| formula | symmetry | case | method | remark | result | measured |
|---|---|---|---|---|---|---|
| dhcp Al | P63/mmc | - | EAM (force field) | - | shear modulus (VRH average) 25.16 GPa; polycrystalline Young's modulus (Hill) 67.61 GPa; elastic stiffness c11 119.3 GPa; elastic stiffness c12 58.50 GPa; elastic stiffness c13 51.52 GPa; elastic stiffness c33 93.07 GPa | Al (Fm-3m): shear modulus 25 GPa, Young's modulus 70 GPa (bulk) |
| monoclinic ZrPbSi2Ge4 | Pm | - | SevenNet-l3i5 (machine-learned potential) | doubtful: it relaxed to a cell whose proportions differ from the given one's by over 8% | shear modulus (VRH average) 16.60 GPa; polycrystalline Young's modulus (Hill) 45.02 GPa; Poisson's ratio (Hill) 0.356; longitudinal acoustic velocity (polycrystalline average) 3.588 km s⁻¹; vt (polycrystal) 1.695 km s⁻¹; elastic-constant Debye temperature TD 199.2 K | - |
| orthorhombic ordered AlP0.75Sb0.25 | Amm2 | - | GFN1-xTB (tight binding) | - | shear modulus (VRH average) 31.79 GPa; polycrystalline Young's modulus (Hill) 83.06 GPa; Poisson's ratio (Hill) 0.306; empirically estimated Vickers hardness 4.800 GPa; longitudinal acoustic velocity (polycrystalline average) 6.128 km s⁻¹; vt (polycrystal) 3.237 km s⁻¹ | - |
| cubic Rb2PtH6 | Fm-3m | - | MACE-MPA-0 (machine-learned potential) | - | shear modulus (VRH average) 7.27 GPa; polycrystalline Young's modulus (Hill) 19.84 GPa; elastic stiffness c11 32.41 GPa; elastic stiffness c12 20.12 GPa; elastic stiffness c44 8.14 GPa; Poisson's ratio (Hill) 0.363 | - |
| cubic tungstia (WO3) | Pm-3m | - | GGA-PBEsol | - | shear modulus (VRH average) 130.6 GPa; polycrystalline Young's modulus (Hill) 333.0 GPa; elastic stiffness c11 648.3 GPa; elastic stiffness c12 45.89 GPa; elastic stiffness c44 68.76 GPa | - |
| tetragonal CoPdNi6 | P4/mmm | - | EAM (force field) | - | shear modulus (VRH average) 70.12 GPa; polycrystalline Young's modulus (Hill) 185.1 GPa; elastic stiffness c11 226.8 GPa; elastic stiffness c12 146.4 GPa; elastic stiffness c13 144.4 GPa; elastic stiffness c33 216.4 GPa | - |
| trigonal In2GaAsSb2 | P3m1 | - | DFT-LDA | doubtful | shear modulus (VRH average) 25.84 GPa; polycrystalline Young's modulus (Hill) 66.63 GPa; elastic stiffness c11 89.55 GPa; elastic stiffness c12 37.93 GPa; elastic stiffness c13 29.35 GPa; elastic stiffness c33 102.5 GPa | - |
| hexagonal Ca3Ag3P2Bi | P-6 | - | PET-OMat-S (machine-learned potential) | - | shear modulus (VRH average) 30.19 GPa; polycrystalline Young's modulus (Hill) 76.54 GPa; elastic stiffness c11 93.29 GPa; elastic stiffness c12 37.23 GPa; elastic stiffness c13 33.79 GPa; elastic stiffness c33 98.03 GPa | - |
| trigonal HfZr2CN2 | P-3m1 | - | PET-OMat-S (machine-learned potential) | - | shear modulus (VRH average) 148.3 GPa; polycrystalline Young's modulus (Hill) 365.9 GPa; elastic stiffness c11 426.9 GPa; elastic stiffness c12 128.4 GPa; elastic stiffness c13 138.9 GPa; elastic stiffness c33 393.5 GPa | - |
| cubic perovskite cesium cadmium trichloride | - | - | GGA-PBEsol | - | shear modulus (VRH average) 16.49 GPa; polycrystalline Young's modulus (Hill) 42.97 GPa; elastic stiffness c11 65.22 GPa; elastic stiffness c12 21.79 GPa; elastic stiffness c44 13.71 GPa | - |
| fcc elemental ruthenium | - | - | GFN1-xTB (tight binding) | - | shear modulus (VRH average) 149.5 GPa; polycrystalline Young's modulus (Hill) 363.4 GPa; elastic stiffness c11 343.6 GPa; elastic stiffness c12 147.4 GPa; elastic stiffness c44 198.2 GPa; Poisson's ratio (Hill) 0.215 | Ru (P63/mmc): shear modulus 172.7 GPa, Young's modulus 422 GPa (annealed); Ru (hcp, P63/mmc): Poisson's ratio 0.25 (298 K, annealed) |
| rhombohedral BaSnPCl | R3m | - | PET-OMat-S (machine-learned potential) | - | shear modulus (VRH average) 6.82 GPa; polycrystalline Young's modulus (Hill) 16.88 GPa; elastic stiffness c11 43.09 GPa; elastic stiffness c12 17.68 GPa; elastic stiffness c13 2.25 GPa; elastic stiffness c33 6.76 GPa | - |
| wurtzite CdS | P63mc | - | GGA-PBE | - | shear modulus (VRH average) 17.45 GPa; polycrystalline Young's modulus (Hill) 47.28 GPa; elastic stiffness c11 78.96 GPa; elastic stiffness c12 45.26 GPa; elastic stiffness c13 37.94 GPa | shear modulus 15 GPa, Young's modulus 41 GPa (polycrystal, 298 K), C11 90.7 GPa, C12 58.1 GPa (hexagonal, single crystal), C13 46.2 GPa (single crystal, 298 K) |
| hexagonal HfMoS4 | P-6m2 | - | DFT-LDA | - | shear modulus (VRH average) 29.34 GPa; polycrystalline Young's modulus (Hill) 75.70 GPa; elastic stiffness c11 186.3 GPa; elastic stiffness c12 76.13 GPa; elastic stiffness c13 13.75 GPa; elastic stiffness c33 63.44 GPa | - |
| hexagonal ordered Sn0.5Ge0.5 | P63mc | - | GGA-PBEsol | - | shear modulus (VRH average) 29.43 GPa; polycrystalline Young's modulus (Hill) 74.49 GPa; E − E(Pmma) -15.58 meV atom⁻¹; Poisson's ratio (Hill) 0.265; empirically estimated Vickers hardness 4.444 GPa; longitudinal acoustic velocity (polycrystalline average) 4.086 km s⁻¹ | - |
| tetragonal Pt4AgLiIn2 | P4/mmm | - | PET-OMat-S (machine-learned potential) | - | shear modulus (VRH average) 50.70 GPa; polycrystalline Young's modulus (Hill) 135.5 GPa; elastic stiffness c11 185.5 GPa; elastic stiffness c12 109.4 GPa; elastic stiffness c13 116.1 GPa; elastic stiffness c33 187.1 GPa | - |
| tetragonal LaSc2S4Br | P4/mmm | - | PET-MAD-S 1.6 (machine-learned potential) | - | shear modulus (VRH average) 15.26 GPa; polycrystalline Young's modulus (Hill) 41.84 GPa; elastic stiffness c11 85.77 GPa; elastic stiffness c12 58.32 GPa; elastic stiffness c13 32.72 GPa; elastic stiffness c33 75.49 GPa | - |
| In2AlP2As | P3m1 | - | PET-OMat-S (machine-learned potential) | - | shear modulus (VRH average) 31.59 GPa; polycrystalline Young's modulus (Hill) 80.69 GPa; elastic stiffness c11 106.4 GPa; elastic stiffness c12 39.44 GPa; elastic stiffness c13 32.73 GPa; elastic stiffness c33 121.1 GPa | - |
| rhombohedral Al2RuFeO6 | R3 | - | PET-OMat-S (machine-learned potential) | - | shear modulus (VRH average) 89.32 GPa; polycrystalline Young's modulus (Hill) 229.9 GPa; elastic stiffness c11 327.7 GPa; elastic stiffness c12 143.6 GPa; elastic stiffness c13 106.6 GPa; elastic stiffness c33 266.5 GPa | - |
| hexagonal NaZn3Al | P6/mmm | - | PET-MAD-S 1.6 (machine-learned potential) | - | shear modulus (VRH average) 18.50 GPa; polycrystalline Young's modulus (Hill) 50.08 GPa; elastic stiffness c11 81.92 GPa; elastic stiffness c12 32.85 GPa; elastic stiffness c13 41.89 GPa; elastic stiffness c33 131.1 GPa | - |
| tetragonal Rb2NaBiF6 | P4/mmm | - | PET-MAD-S 1.6 (machine-learned potential) | - | shear modulus (VRH average) 18.90 GPa; polycrystalline Young's modulus (Hill) 48.61 GPa; elastic stiffness c11 121.0 GPa; elastic stiffness c12 16.17 GPa; elastic stiffness c13 12.60 GPa; elastic stiffness c33 48.05 GPa | - |
| trigonal CdSiN2 | P3m1 | - | PET-OMAD-S (machine-learned potential) | - | shear modulus (VRH average) 67.01 GPa; polycrystalline Young's modulus (Hill) 175.8 GPa; elastic stiffness c11 232.0 GPa; elastic stiffness c12 101.9 GPa; elastic stiffness c13 91.86 GPa; elastic stiffness c33 393.0 GPa | - |
| monoclinic CaScBiTe2Se2 | P2/m | - | PET-OMat-S (machine-learned potential) | - | shear modulus (VRH average) 22.17 GPa; polycrystalline Young's modulus (Hill) 54.98 GPa; Poisson's ratio (Hill) 0.240; longitudinal acoustic velocity (polycrystalline average) 3.445 km s⁻¹; vt (polycrystal) 2.014 km s⁻¹; elastic-constant Debye temperature TD 212.4 K | - |
| Ge5Si7 | Cm | - | GFN1-xTB (tight binding) | - | shear modulus (VRH average) 40.27 GPa; polycrystalline Young's modulus (Hill) 103.2 GPa; Poisson's ratio (Hill) 0.282; empirically estimated Vickers hardness 6.081 GPa; longitudinal acoustic velocity (polycrystalline average) 6.261 km s⁻¹; vt (polycrystal) 3.451 km s⁻¹ | - |
| monoclinic SnCd6SeTe6 | Cm | - | PET-OMAD-S (machine-learned potential) | doubtful | shear modulus (VRH average) 21.93 GPa; polycrystalline Young's modulus (Hill) 57.73 GPa; Poisson's ratio (Hill) 0.316; longitudinal acoustic velocity (polycrystalline average) 3.353 km s⁻¹; vt (polycrystal) 1.738 km s⁻¹; elastic-constant Debye temperature TD 193.6 K | - |
| cubic strontium hafnium oxide (SrHfO3) | Pm-3m | on the lattice of SrTiO3 | r²SCAN | - | shear modulus (VRH average) 149.9 GPa; polycrystalline Young's modulus (Hill) 388.9 GPa; elastic stiffness c11 666.8 GPa; elastic stiffness c12 145.7 GPa; elastic stiffness c44 101.8 GPa | unstrained SrHfO3 (orthorhombic perovskite, Pnma): shear modulus 87.9 GPa (ceramic, 298 K, 91% dense, ultrasonic pulse-echo), Young's modulus 220 GPa (ceramic, 298 K, 91% dense, ultrasonic pulse-echo) |
| trigonal Cd3MgCu2O6 | P31m | - | PET-OMat-S (machine-learned potential) | - | shear modulus (VRH average) 18.47 GPa; polycrystalline Young's modulus (Hill) 52.09 GPa; elastic stiffness c11 119.7 GPa; elastic stiffness c12 82.50 GPa; elastic stiffness c13 79.67 GPa; elastic stiffness c33 150.4 GPa | - |
| spinel tritin tetranitride | Fd-3m | - | MACE-MPA-0 (machine-learned potential) | - | shear modulus (VRH average) 78.67 GPa; polycrystalline Young's modulus (Hill) 203.3 GPa; elastic stiffness c11 235.1 GPa; elastic stiffness c12 126.8 GPa; elastic stiffness c44 101.0 GPa; Poisson's ratio (Hill) 0.292 | shear modulus 64 GPa (γ, spinel, nanoindentation) |
| InAl2As2Sb | Imm2 | - | PET-OMAD-S (machine-learned potential) | - | shear modulus (VRH average) 27.28 GPa; polycrystalline Young's modulus (Hill) 70.43 GPa | - |
| trigonal TiMo2SiC4 | P3m1 | P3m1 order with 30% unlike pairs | SevenNet-l3i5 (machine-learned potential) | - | shear modulus (VRH average) 28.37 GPa; polycrystalline Young's modulus (Hill) 81.05 GPa; elastic stiffness c11 254.0 GPa; elastic stiffness c12 155.1 GPa; elastic stiffness c13 152.2 GPa; elastic stiffness c33 270.1 GPa | - |
| cubic Cu4InBi | F-43m | - | PET-OMat-S (machine-learned potential) | - | shear modulus (VRH average) 19.31 GPa; polycrystalline Young's modulus (Hill) 54.06 GPa; Poisson's ratio (Hill) 0.400; longitudinal acoustic velocity (polycrystalline average) 3.459 km s⁻¹; vt (polycrystal) 1.412 km s⁻¹; elastic-constant Debye temperature TD 186.8 K | - |
| tetragonal ordered Ga0.5Al0.5As | P4/mmm | - | PET-OMat-S (machine-learned potential) | - | shear modulus (VRH average) 32.47 GPa; polycrystalline Young's modulus (Hill) 85.24 GPa; elastic stiffness c11 117.1 GPa; elastic stiffness c12 76.24 GPa; elastic stiffness c13 34.37 GPa; elastic stiffness c33 157.4 GPa | - |